{"compound": "ZrVMnOs", "space_group": "F-43m", "method": "DFT (PBE)", "avg. Fermi velocity vF [10⁵ m/s]": 3.722}
{"compound": "cattierite (cobalt disulfide)", "system": "pressure: 3 GPa", "method": "DFT (PBEsol)", "length of lattice vector a [angstrom]": 5.352, "theoretical density [g/cm^3]": 5.331, "avg. NN distance rNN [angstrom]": 2.221, "shortest Co–X distance (X in the first shell) [angstrom]": 2.228, "maximum first-shell bond length around cobalt [angstrom]": 2.228, "relative volume change [%]": -2.487, "experiment": "CoS2 (Pa-3) at ambient pressure: a = 5.534 Å (298 K, precision X-ray powder diffraction); CoS2 (pyrite type, Pa-3) at ambient pressure: density 4.811 g/cm³ (X-ray density)"}
{"compound": "orthorhombic InB₃N₃As", "space_group": "Pmm2, no. 25", "method": "optB88-vdW", "calculated bandgap [eV]": 0.41}
{"compound": "monoclinic Cu₃Ni₂", "space_group": "C2/m, no. 12", "method": "DFT (PBE)", "volume [Å3/atom]": 11.5}
{"compound": "CaSi2", "space_group": "P6/mmm", "system": "on the lattice of BaSi2", "method": "DFT (PBEsol)", "DOS near EF (about ±0.2 eV) [states/eV per atom]": 0.560, "avg. Fermi velocity vF [10⁵ m/s]": 7.248, "elastic stiffness c11 [GPa]": 36.82, "elastic stiffness c12 [GPa]": 66.72, "elastic stiffness c13 [GPa]": 5.98, "elastic stiffness c33 [GPa]": 26.65}
{"compound": "Ir2Cu", "space_group": "I4/mmm", "system": "on the lattice of Co2Cu", "method": "DFT (PBEsol)", "avg. NN distance rNN [angstrom]": 2.327, "average distance from the Ir site to its 6 nearest neighbors [angstrom]": 2.384}
{"compound": "platinum diselenide", "system": "2D slab, in-plane uniaxial ε = +4%, ⊥ shortest lattice translation", "method": "WC", "calculated min. direct gap [eV]": 1.355}
{"compound": "rutile GeO2", "space_group": "P42/mnm", "method": "PET-OMat-S (machine-learned potential)", "volume [Å3/atom]": 9.8, "experiment": "volume 9.21 Å³/atom (diffraction)"}
{"compound": "monoclinic PdPtIr₂Si₄", "space_group": "Pm, no. 6", "method": "DFT (PBEsol)", "volume [Å3/atom]": 14.4}
{"compound": "Sc2GaAlN4", "space_group": "Imm2", "method": "r2SCAN meta-GGA", "remark": "doubtful: it includes the strain energy of another functional's geometry", "energy relative to the ordered P4/mmm structure [meV/atom]": -29.54}
{"compound": "CoIr", "space_group": "R-3m", "system": "on the lattice of CoFe", "method": "DFT (PBEsol)", "DOS near EF (about ±0.2 eV) [states/eV per atom]": 1.169, "avg. Fermi velocity vF [10⁵ m/s]": 4.520, "spin polarization near EF [%]": 9.69, "largest local spin magnetic moment μ_spin [μ_B]": 0.720, "polarization-averaged intraband plasma energy [eV]": 8.816, "intraband plasma frequency ωp (E ∥ ab) [eV]": 9.051}
{"compound": "hexagonal Mn₂Ti", "space_group": "P6₃/mmc, no. 194", "system": "-2.4% biaxial strain parallel to (0001)", "method": "r2SCAN meta-GGA", "volume [Å3/atom]": 14.9, "experiment": "unstrained Mn2Ti (P63/mmc): volume 13.38 Å³/atom (diffraction)"}
{"compound": "wurtzite aluminum phosphide", "method": "WC", "bulk modulus B0 [GPa]": 87, "experiment": "AlP (F-43m): bulk modulus 95 GPa"}
{"compound": "Ta10Ge3Si3", "space_group": "Fmm2", "system": "+1.6% uniaxial strain along [100]", "method": "DFT (PBE)", "DOS near EF (about ±0.4 eV) [states/eV per atom]": 0.378, "E_strained − E_unstrained [meV/atom]": 3.301, "longitudinal stress in uniaxial tension (+) or compression (−) [GPa]": 4.321}
{"compound": "In4Te2SeS", "space_group": "P3m1", "method": "CHGNet 0.3.0+D3(BJ) (machine-learned potential)", "remark": "doubtful: it relaxed to a cell whose proportions differ from the given one's by over 8%", "volume [Å3/atom]": 31.0}
{"compound": "tetragonal NbHf₂N₃", "space_group": "I4/mmm, no. 139", "system": "+2.4% strain applied along the [001] axis", "method": "WC", "DOS near EF (about ±0.2 eV) [states/eV per atom]": 0.302}
{"compound": "trigonal CdGeSb₂Te₅", "space_group": "P3m1, no. 156", "system": "-1.5% biaxial strain parallel to (0001)", "method": "rev-vdW-DF2", "calculated bandgap [eV]": 0.00}
{"compound": "wurtzite indium phosphide", "space_group": "P6₃mc, no. 186", "system": "-0.8% strain applied along the [11̄00] axis", "method": "HSE06@PBE", "calculated bandgap [eV]": 1.40, "experiment": "InP (P63mc): band gap 1.42 eV (nanostructure, 300 K, photoluminescence)"}
{"compound": "rhombohedral Si₅Ge₄Sn", "space_group": "R3m, no. 160", "system": "+1.6% biaxial strain parallel to (0001)", "method": "DFT (PBE)", "DOS near EF (about ±0.2 eV) [states/eV per atom]": 0.065, "E_strained − E_unstrained [meV/atom]": 5.174, "average of the two in-plane principal stresses (tension taken as positive) [GPa]": 2.337}
{"compound": "AlAsO4", "space_group": "P3121", "system": "+1.6% uniaxial strain along [0001]", "method": "DFT (PBE)", "length of lattice vector a [angstrom]": 5.120, "c [angstrom]": 11.67, "theoretical density [g/cm^3]": 3.120, "avg. NN distance rNN [angstrom]": 1.725, "shortest As–X distance (X in the first shell) [angstrom]": 1.715, "maximum first-shell bond length around arsenic [angstrom]": 1.719, "experiment": "unstrained AlAsO4 (P3121): a = 5.03, c = 11.234 Å (diffraction); unstrained AlAsO4 (alarsite, P3121): density 3.32 g/cm³"}
{"compound": "beta-Si3N4", "space_group": "P63/m", "system": "started as P63/m", "method": "HSE06@PBE", "calculated min. direct gap [eV]": 6.032, "experiment": "Si3N4 (c (cubic), Fd-3m): band gap 4.8 eV"}
{"compound": "SrSc2HfO6", "space_group": "R32", "system": "at 12 GPa", "method": "r2SCAN meta-GGA", "calculated bandgap [eV]": 3.45}
{"compound": "TaNb2P3", "space_group": "P2/m", "method": "DFT (PBEsol)", "DOS near EF (about ±0.4 eV) [states/eV per atom]": 0.642}
{"compound": "tetragonal VTa₄C₅", "space_group": "I4/mmm, no. 139", "system": "+2% strain applied along the [100] axis", "method": "DFT (PBE)", "c [angstrom]": 22.05, "theoretical density [g/cm^3]": 12.61, "avg. NN distance rNN [angstrom]": 2.173, "shortest V–X distance (X in the first shell) [angstrom]": 2.139, "maximum first-shell bond length around vanadium [angstrom]": 2.233, "average Poisson strain [%]": -0.463}
{"compound": "PtCoO2", "space_group": "R-3m", "method": "DFT (PBEsol)", "volume [Å3/atom]": 10.1}
{"compound": "tetragonal FeNi₃", "space_group": "I4/mmm, no. 139", "method": "EAM (force field)", "volume [Å3/atom]": 11.1, "experiment": "FeNi3 (Pm-3m): volume 11.14 Å³/atom (diffraction)"}
{"compound": "La3ScO6", "space_group": "Cm", "method": "MACE-MPA-0 (machine-learned potential)", "G_Hill [GPa]": 40.88, "VRH Young's modulus [GPa]": 108.9, "polycrystalline Poisson's ratio ν (Hill average)": 0.332, "longitudinal sound velocity vl (polycrystalline) [km s⁻¹]": 5.437, "vt (polycrystal) [km s⁻¹]": 2.727, "θD from elastic constants [K]": 355.2}
{"compound": "TiWC", "space_group": "P3m1", "method": "SevenNet-l3i5 (machine-learned potential)", "lowest optical phonon frequency at Γ (imaginary shown as negative) [cm^-1]": 190.3}
{"compound": "hexagonal NbHfN₂", "space_group": "P6̄m2, no. 187", "method": "RPBE", "remark": "doubtful: it includes the strain energy of another functional's geometry", "ΔEf [eV/atom]": -1.18}
{"compound": "AlAg3", "space_group": "Pm-3m", "method": "DFT (PBEsol)", "lowest optical phonon frequency at Γ (imaginary shown as negative) [cm^-1]": 97.09}
{"compound": "trigonal Ga₂AlSb₃", "space_group": "P3m1, no. 156", "method": "GW (G0W0@PBE)", "calculated bandgap [eV]": 0.70}
{"compound": "trigonal HgCd₂S₃", "space_group": "P3m1, no. 156", "system": "+1% biaxial strain parallel to (0001)", "method": "Stillinger-Weber (force field)", "volume [Å3/atom]": 25.3}